Calculated properties

lithium platinate (C2/m), at 5 GPa / DFT-PBEsol / static εr: 15
NaLi2AgI4 (I-42m) / DFT-PBEsol / elastic stiffness constant C13: 15.79 GPa / elastic stiffness constant C33: 19.16 GPa / elastic stiffness constant C44: 5.55 GPa / Poisson's ratio (Voigt–Reuss–Hill average): 0.403 / longitudinal acoustic velocity (polycrystalline average): 2.365 km/s / transverse elastic wave velocity in the polycrystal: 0.955 km/s
CaZrPbO5 (P-1), +1.2% uniaxial strain along [100] / r2SCAN+rVV10 / strain energy Es: 0.893 meV atom⁻¹ / uniaxial normal stress (compression negative): 1.708 GPa
Al2Cu2S3O (Pm) / DSH / calculated band gap: 2.3 eV
Ru4NiPdAl4 (Amm2), -1.5% uniaxial strain along [001] / rev-vdW-DF2 / density of states within about 0.2 eV of the Fermi energy: 1.055 states/eV per atom
SnCdCa (P63mc), in the SrCdSn lattice / DFT-PBEsol / lowest zone-center optical phonon frequency (negative if imaginary): 62.99 cm⁻¹
GaRu8 (I4/mmm) / DFT (r2SCAN) / E_form: 0.0 eV atom⁻¹
ZnZrHfN (C2/m) / DFT (r2SCAN) / E_form: -1.1 eV atom⁻¹
barium hexafluorozirconate (Fm-3m) / DFT (LDA) / volume: 23 Å^3/atom [experiment: BaZrF6 (Cmme): volume 15.02 Å³/atom (293 K, diffraction)]
AlGa2TlAs4 (I-42m) / hybrid DFT (HSE06) / θD from the mean sound velocity: 300.9 K
RbO (Immm) / DFT-PBEsol / transverse elastic wave velocity in the polycrystal: 1.688 km/s / θD from the mean sound velocity: 202.1 K
GaRuZn (Cmcm) / DFT-PBEsol / E_form: -0.2 eV atom⁻¹
AgVTi2 (P42/mmc) / DFT-PBEsol / volume: 15 Å^3/atom
Ca2ThS4 (Cmmm) / DFT-PBEsol / volume: 27 Å^3/atom
ScAg2Si2 (I4/mmm) / SevenNet-l3i5 (machine-learned potential) / elastic stiffness constant C44: 18.59 GPa / Poisson's ratio (Voigt–Reuss–Hill average): 0.408 / longitudinal acoustic velocity (polycrystalline average): 4.666 km/s / transverse elastic wave velocity in the polycrystal: 1.836 km/s / θD from the mean sound velocity: 236.8 K
Ir2MnGa (P4/mmm) / LDA (VWN) / magnetization M: 1.0 μB per atom